löllingite (iron diarsenide), Mn at the Fe position, 1 out of 8; MACE-MPA-0 (machine-learned potential); substitutional energy 0.13 eV
GaInO6Sc2 in #146; PBEsol (remark: doubtful: it includes the strain energy of another functional's geometry); formation energy per atom -2.66 eV atom⁻¹
merenskyite (palladium ditelluride), (10-10) face, 17.7 Å slab; rev-vdW-DF2; mean density of states in a window of roughly ±0.2 eV centred on E_F 0.453 states/eV per atom
A15 V3Si in Pm-3n, neutral Si-on-V antisite, 32-atom cell; PBE; average outward displacement of the defect's nearest neighbors 0.024 angstrom; greatest distance moved by any host atom 0.089 angstrom
CeCu5LaNi5 in #38; PW91; mean density of states in a window of roughly ±0.4 eV centred on E_F 0.969 states/eV per atom
Cu2FN in #115, O at the N position, 1 out of 8; PBEsol; mean density of states in a window of roughly ±0.4 eV centred on E_F 0.397 states/eV per atom
Ge4SSe3 in #26; HSE06@PBE; calculated lowest direct bandgap 1.496 eV
W3MoSe8 in Imm2; rVV10; lattice parameter along the a axis 3.353 angstrom; cell length b 26.33 angstrom; length of lattice vector c 5.809 angstrom
GaInS2 in #160, two-dimensional structure, thickness 1 layer; HSE06@PBE; calculated lowest direct bandgap 2.961 eV
NiPtV(110) in #47, 4.3 Å slab; PBE (remark: doubtful: it includes the strain energy of another functional's geometry); surface energy γ 2.07 J m-2
SSb2SeTe in #160, Cl at the S position, -1.5% biaxial strain in the (0001) plane, 1/7 doping; LDA; substitutional energy 0.03 eV
zinc-blende GeSi(110) in #216, hydrogen-terminated film, 13.9 Å thick; r2SCANh; CBM depth below vacuum 3.23 eV
GeHf2Si3(100) in #5, 4.4 Å slab; PBE; mean density of states in a window of roughly ±0.2 eV centred on E_F 0.571 states/eV per atom
Bi2GeTe4 in #166, two-dimensional structure, layer count 2; HSE06; CBM depth below vacuum 4.14 eV
Ba2ClCuO2 in #166, Pd at the Cu position, 1 out of 4; MACE-MPA-0 (machine-learned potential); substitutional energy 1.21 eV
AlGaLi2O4 in #12; PBE; static relative permittivity 15.3
SnO2 (tin(IV) oxide), (100) surface slab, thickness t ≈ 7 Å; PBE; lattice parameter along the a axis 3.230 angstrom; cell length b 4.816 angstrom; ⟨d_NN⟩ 2.050 angstrom; vertical distance between the top and bottom atoms 7.008 angstrom
CoNiSi4 in #166, Ge at the Si position (4-fold site), 1 out of 16; PBEsol; mean density of states in a window of roughly ±0.4 eV centred on E_F 0.199 states/eV per atom
MnSe (manganese monoselenide) in #166, Sb at the Mn position, 1 out of 14; vdW-DF (remark: doubtful: the moment doesn't fit the electron count, so bands are partly filled on this k-mesh); cell spin magnetic moment 4.165 μB; maximum atom-resolved spin moment 4.289 μB
As4BaCaPd4 in #139; r2SCAN; mean density of states in a window of roughly ±0.4 eV centred on E_F 0.385 states/eV per atom; energy relative to the composition-weighted average of BaPd2As2 and CaPd2As2 in their P4/mmm forms 25.30 meV atom⁻¹
GeIrRuSi in #99; AM05; mean density of states in a window of roughly ±0.2 eV centred on E_F 0.466 states/eV per atom
Co2Ge2Y in #139; r2SCAN+rVV10; calculated band gap 0.00 eV
alpha-trigermanium tetranitride, neutral N self-interstitial, 28-atom supercell; HSE06@PBE; calculated width of the largest electronic gap close to E_F 2.080 eV; calculated energy separation between the highest filled and lowest empty states 2.080 eV; cell spin magnetic moment 1 μB; maximum atom-resolved spin moment 0.177 μB
Li2S in Immm, Bi substituting for S, under +3.6% of biaxial strain in the (110) plane, 1 in 8; PET-OMat-S (machine-learned potential); substitutional energy 4.41 eV
GeMg2O4Zn in #10; MACE-MPA-0 (machine-learned potential); Debye temperature from elastic constants 473.6 K
rock-salt scandium monocarbide(001), 18.5 Å slab; r2SCAN; mean density of states in a window of roughly ±0.2 eV centred on E_F 0.731 states/eV per atom
Y2GaAlN4 in Cm; PET-OMAD-S (machine-learned potential); formation energy per atom -1.13 eV atom⁻¹
BGaSb2(11-20) in #160, 8.0 Å slab; r2SCAN; ionization potential (IP) 4.81 eV
Al3AsInSb3 in #6; PBEsol; average nearest-neighbor distance around Al (CN = 4) 2.630 angstrom; average nearest-neighbor distance around In (CN = 4) 2.737 angstrom
CN2Ti3 in #164, Hf at the Ti position (next to 3 C and 3 N), 1 out of 12; PBEsol; mean density of states in a window of roughly ±0.4 eV centred on E_F 0.361 states/eV per atom
Cd2Sb2Sr in #12; MACE-MPA-0 (machine-learned potential); volume 31.4 Å3/atom; vs experimental value: Cd2Sb2Sr (P-3m1): volume = 30.04 Å³/atom (diffraction)
Al3As5In2(100) in #44, 8.3 Å slab; LDA; calculated lowest direct bandgap 1.137 eV